{"compound": "CoPt5Ni4", "space_group": "P4/mmm", "system": "(110) face, slab thickness = 7.6 Å", "method": "r2SCAN", "magnetization M [μ_B/atom]": 0.78}
{"compound": "iron(II) niobate (FeNb2O6)", "space_group": "C2/m", "system": "(001) face, slab thickness = 6.0 Å", "method": "r²SCAN+rVV10", "magnetization M [μ_B/atom]": 0.44}
{"compound": "Mn2ReCdGe2", "space_group": "Cccm", "method": "optB86b-vdW", "magnetization M [μ_B/atom]": 0.99}
{"compound": "USSe", "space_group": "Pnma", "experiment": "saturation moment per atom = 0.5 μB (magnetisation)", "method": "mBEEF", "magnetization M [μ_B/atom]": 0.67}
{"compound": "Rh3NiAl2", "space_group": "P4/mmm", "method": "PBEsol", "magnetization M [μ_B/atom]": 0.24}
{"compound": "CoPd5", "space_group": "Cmmm", "method": "LDA", "magnetization M [μ_B/atom]": 0.61}
{"compound": "Fe2Te", "space_group": "P-3m1", "method": "r²SCAN+SOC", "magnetization M [μ_B/atom]": 1.75}
{"compound": "PtNi2", "space_group": "Cmcm", "method": "r²SCAN+rVV10", "magnetization M [μ_B/atom]": 0.66}
{"compound": "URu2Si2", "space_group": "I4/mmm", "system": "(100) face, slab thickness = 8.2 Å", "method": "r2SCAN", "remark": "not the ground state", "magnetization M [μ_B/atom]": 0.55}
{"compound": "Co2Cu5", "space_group": "I4/mmm", "system": "(101) face, slab thickness = 10.0 Å", "method": "r2SCAN", "magnetization M [μ_B/atom]": 0.54}
{"compound": "BaIr", "space_group": "R-3m", "method": "LDA", "magnetization M [μ_B/atom]": 0.00}
{"compound": "UIr2Ge2", "space_group": "P4/nmm", "system": "(100) surface, 6.2 Å film", "method": "HSE06", "remark": "not the ground state", "magnetization M [μ_B/atom]": 0.42}
{"compound": "Cs2MnBr6", "space_group": "Fm-3m", "method": "HISS", "magnetization M [μ_B/atom]": 0.33}
{"compound": "Co2Cu2Al", "space_group": "I4/mmm", "system": "(001) face, slab thickness = 7.1 Å", "method": "r2SCAN", "magnetization M [μ_B/atom]": 0.57}
{"compound": "U2Ni3Al", "space_group": "P6_3/mmc", "system": "(10-10) face, slab thickness = 4.5 Å", "method": "r2SCAN", "magnetization M [μ_B/atom]": 1.00}
{"compound": "Ni5Si", "system": "film with its surfaces parallel to the (010) planes, about 11 Å thick, with platinum in place of the outermost nickel", "method": "LDA", "magnetization M [μ_B/atom]": 0.00}
{"compound": "Ba2LaRuS2O4", "space_group": "I4/mmm", "method": "HSE06", "remark": "not the ground state", "magnetization M [μ_B/atom]": 0.30}
{"compound": "CoCu2Al", "space_group": "C2/m", "method": "r2SCAN", "magnetization M [μ_B/atom]": 0.25}
{"compound": "FeCo3", "space_group": "R-3m", "system": "(11-20) face, slab thickness = 3.7 Å", "method": "PBEsol", "magnetization M [μ_B/atom]": 2.04}
{"compound": "MnFe4", "space_group": "Fmmm", "method": "HISS", "magnetization M [μ_B/atom]": 2.91}
{"compound": "RhPt2Ni2Al5", "system": "film with its surfaces parallel to the (110) planes, ca. 8 Å thick, in the ordered crystal's own setting, outermost Pt sites occupied by Co", "method": "PBEsol", "magnetization M [μ_B/atom]": 0.07}
{"compound": "In2MnTeO8", "space_group": "Cmmm", "method": "GAM", "magnetization M [μ_B/atom]": 0.25}
{"compound": "LaCrS3", "space_group": "Pnma", "system": "(001) face, slab thickness = 13.0 Å", "method": "optB88-vdW", "magnetization M [μ_B/atom]": 0.60}
{"compound": "Ca2Ru3O8", "space_group": "C2/m", "system": "(110) face, slab thickness = 5.0 Å", "method": "PBEsol", "magnetization M [μ_B/atom]": 0.12}